Crystal	Space group	System	Method	Remark	Result	measured
21R-SiC	-	-	HSE06	-	calculated widest gap in the density of states around EF 2.742 eV; calculated energy of the lowest unoccupied state relative to the highest occupied state 2.742 eV	band gap = 2.86 eV (21R, 4.2 K, indirect, exciton gap (exciton binding energy not added))
SnGe2Si3N8	Imm2	-	LDA	-	calculated widest gap in the density of states around EF 2.139 eV; calculated energy of the lowest unoccupied state relative to the highest occupied state 2.139 eV	-
MnB2GeO6	R-3, no. 148	Si_B, 1 in 8	PBEsol	-	calculated widest gap in the density of states around EF 0.709 eV; calculated energy of the lowest unoccupied state relative to the highest occupied state 0.276 eV	-
AgNa4Cl5	C2/m, no. 12	Te_Cl (site 2 of 3), 1 in 15	DD-PBE0	doubtful	calculated widest gap in the density of states around EF 2.763 eV	-
Lu2Si2O7	C2/m, no. 12	Cd_Lu, 1 in 6	BLYP	-	calculated widest gap in the density of states around EF 4.396 eV; calculated energy of the lowest unoccupied state relative to the highest occupied state 0.000 eV	undoped Lu2Si2O7 (C2/m): optical gap = 7.15 eV (10 K, exciton peak in synchrotron VUV luminescence excitation)
Sn2HgMgP4	I-4, no. 82	Ge_P, 1 in 16	vdW-DF-cx	-	calculated widest gap in the density of states around EF 0.331 eV; calculated energy of the lowest unoccupied state relative to the highest occupied state 0.000 eV	-
PdRb2SSe	Cmc2_1, no. 36	neutral Se_S, 30-atom cell	SCAN+rVV10	-	calculated widest gap in the density of states around EF 1.267 eV; calculated energy of the lowest unoccupied state relative to the highest occupied state 1.267 eV	-
MgNb2O6	P21/c	neutral O vacancy (site 3 of 3), 36-atom cell	DD-PBE0+SOC	-	calculated widest gap in the density of states around EF 3.790 eV; calculated energy of the lowest unoccupied state relative to the highest occupied state 0.000 eV	undoped MgNb2O6 (Pbcn): optical gap = 4.2 eV (single crystal, 15 K, optical absorption edge)
AlB2N3	Pm, no. 6	neutral V_N (site 2 of 6), 48-atom cell	AM05	-	calculated widest gap in the density of states around EF 1.956 eV; calculated energy of the lowest unoccupied state relative to the highest occupied state 0.084 eV	-
Ta2Ca2O7	Fd-3m, no. 227	Pt_Ca, 1 in 8	HSE12s	doubtful	calculated widest gap in the density of states around EF 2.304 eV	-
Ga2Al4AsSb5	Pmm2	Pb substituting for Ga, 1 in 8	LAK	-	calculated widest gap in the density of states around EF 0.612 eV; calculated energy of the lowest unoccupied state relative to the highest occupied state 0.000 eV	-
Ga6InP7	R3, no. 146	-	PBEsol+D3(BJ)	-	calculated widest gap in the density of states around EF 1.529 eV; calculated energy of the lowest unoccupied state relative to the highest occupied state 1.529 eV	-
β-AlAgO2	-	-	AM05	-	calculated widest gap in the density of states around EF 0.816 eV; calculated energy of the lowest unoccupied state relative to the highest occupied state 0.816 eV	band gap = 2.95 eV (powder)
CuK2RbCs2Sb2	R-3m, no. 166	neutral Cs_K, 32-atom cell	HSE06	-	calculated widest gap in the density of states around EF 1.653 eV; calculated energy of the lowest unoccupied state relative to the highest occupied state 1.653 eV	-
Cd2Zn2STe3	Pm	neutral Te-on-S antisite, 32-atom cell	vdW-DF-C09	-	calculated widest gap in the density of states around EF 0.909 eV; calculated energy of the lowest unoccupied state relative to the highest occupied state 0.909 eV	-
MnRb2Se2	Ibam, no. 72	-	SOGGA	not the ground state	calculated widest gap in the density of states around EF 1.078 eV; calculated energy of the lowest unoccupied state relative to the highest occupied state 1.078 eV	-